First-principles data

- WBa3O6 in C2/m, No. 12, (010) slab, thickness t = 6.1 Å: GGA-PBEsol electron affinity 1.7 eV
- Sn3PtPd2Sc3 in P-6, No. 174: GGA-PBEsol reflectance at 589 nm 54.58 %, refractive index at 589 nm 3.763, extinction coefficient at 589 nm 3.233, refractive index at 193 nm 1.353, extinction coefficient at 193 nm 2.294
- phi-In2Ag, W_{In}, substituted fraction x = 1/16: r²SCAN density of states within about 0.4 eV of the Fermi level 0.445 states/eV per atom
- Sr3Cu2Zn2Sb4 in P-3m1: HSE theoretical gap between filled and empty levels 0.179 eV
- Zn2SiO4 in P-3m1: LDA (remark: doubtful: it includes the strain energy of another functional's geometry) energy of formation -2.2 eV per atom [experiment: Zn2SiO4 (willemite, R-3): formation enthalpy -1636.5 kJ/mol, or -2.423 eV/atom (298 K)]
- KNCO in R3m, (11-20) surface, 10.4 Å film: HSE ionization potential 6.5 eV
- LuLi3Ag2 in C2/m: GGA-PBEsol volume 19 Å³ per atom
- Fe3Tl2S4 in Ibam, No. 72, Zn_{Tl}, with 25% zinc: SCAN+rVV10 (remark: doubtful) density of states within about 0.4 eV of the Fermi level 0.412 states/eV per atom, spin polarisation near the Fermi level -30.62 %, net spin moment of the cell 5.02 μB, largest spin moment on one atom 2.498 μB
- Ta2Sn3Se10 in P-3m1: rVV10 density of states within about 0.4 eV of the Fermi level 0.336 states/eV per atom
- UNCl in P4/nmm, No. 129, (100) slab, thickness t = 15.3 Å: r²SCAN largest spin moment on one atom 2.052 μB
- ZrHf3S8 in Cm, No. 8: rev-vdW-DF2 energy of mixing from ZrS2 and HfS2 in the P63mc structure 0.579 meV/atom
- CsHoSe2 in R-3m, No. 166: GGA-PBEsol density 6.064 g/cm³, mean distance to the nearest neighbour 3.028 Å, mean distance from Ho to its 6 nearest neighbours 2.858 Å
- CoNb2Si2 in C2/m, No. 12, Pt_{Co}, substituted fraction x = 1/6: HSEsol density of states within about 0.4 eV of the Fermi level 0.345 states/eV per atom
- InNi3Ag in C2/m, No. 12: SevenNet-0 (machine-learned potential) bulk modulus 122 GPa
- Cr2WTiN2 in P4mm, No. 99: GGA-PBEsol lowest optical phonon at the zone centre (negative if imaginary) 138.1 cm⁻¹
- Zn4MgSe4Te in Cm, No. 8, Li_{i}^0, supercell of 30 atoms: r²SCAN largest shift of a host atom 0.221 Å
- Rh6SrSb3As in P-6m2, No. 187, Ni_{Rh} (11-fold site), substituted fraction x = 1/18: r2SCAN+rVV10 density of states within about 0.4 eV of the Fermi level 0.447 states/eV per atom
- trigonal K2SiH6, (11-20) slab, thickness t = 7.9 Å: LDA (remark: doubtful: it includes the strain energy of another functional's geometry) surface energy 0.5 J/m²
- AlGaPt2Zr2 in Amm2, No. 38: PET-OMAD-S (machine-learned potential) volume 17 Å³ per atom
- Zn3Co2Sr in P6/mmm, No. 191: vdW-DF2 largest spin moment on one atom 0.592 μB
- CaPdBi in Pnma: r²SCAN density of states within about 0.4 eV of the Fermi level 0.442 states/eV per atom
- SnSSe in R3m, No. 160, V_{Se}^0 (site 1 of 2), supercell of 24 atoms: r2SCANh theoretical widest gap near the Fermi level 1.062 eV, theoretical gap between filled and empty levels 1.062 eV [experiment: SnSSe (alloy, P-3m1): band gap 1.59 eV (nanostructure, diffuse reflectance)]
- Sc2PdCu in Fm-3m: HSE12 density of states within about 0.4 eV of the Fermi level 0.503 states/eV per atom
- NiPt4Co in P4/mmm, No. 123: r²SCAN density of states within about 0.2 eV of the Fermi level 0.818 states/eV per atom, spin polarisation near the Fermi level -57.09 %, largest spin moment on one atom 2.250 μB